Calculated properties

When C4H12F4O2Se2Sn2 (P-1) (at 1.5 GPa) is calculated with rVV10, the mean atomic volume is 11.0 Å³/atom. When Ti₄CoNi₃Si₄ (Pm, no. 6) is calculated with DFT (r2SCAN), the mean atomic volume is 12.9 Å³/atom. When BaRh₃Sn₂ (P6/mmm, no. 191) is calculated with PET-OMAD-S (machine-learned potential), the mean atomic volume is 20.6 Å³/atom. When CoNi₄Ru₂Al₄ (P3m1, no. 156) is calculated with DFT (PBEsol), the mean atomic volume is 12.6 Å³/atom. We ran rev-vdW-DF2 on ScGe2BiS5 (R3m) and found that its mean atomic volume is 22.6 Å³/atom. Experiment gives unstrained Ca2SnO4 (Pbam) a volume of 13.02 Å³/atom (diffraction). When Ca2SnO4 (Pbam) (+1% biaxial strain in the (100) plane) is calculated with DFT (r2SCAN), the mean atomic volume is 13.3 Å³/atom. In the lab, BaLi2Si (Pmmn) shows a volume of 25.00 Å³/atom (diffraction). When BaLi2Si (P63/mmc) is calculated with DFT (PBEsol), the mean atomic volume is 23.9 Å³/atom. As measured, Nb (Im-3m) has a volume of 18.07 Å³/atom (diffraction). We ran BEEF-vdW on Nb (Im-3m) and found that its mean atomic volume is 18.2 Å³/atom. As measured, K2CuC2O6 (Fdd2) at ambient pressure has a volume of 14.11 Å³/atom (diffraction). We ran DFT (PBEsol) on K2CuC2O6 (Fdd2) (at 9 GPa) and found that its mean atomic volume is 11.5 Å³/atom. When HFeOSe (Pm, no. 6) (-1% biaxial strain in the (010) plane) is calculated with PET-OMat-S (machine-learned potential) (remark: doubtful: it relaxed to a cell whose proportions differ from the given one's by over 8%), the mean atomic volume is 15.0 Å³/atom. When Mn₆FeInO₂ (Fm3̄m, no. 225) (-2.4% biaxial strain in the (001) plane) is calculated with SevenNet-0 (machine-learned potential), the mean atomic volume is 16.2 Å³/atom. We ran PET-OMat-S (machine-learned potential) on Hf4AuGeC2 (P-6m2) (+1.5% biaxial strain in the (0001) plane) and found that its mean atomic volume is 16.6 Å³/atom.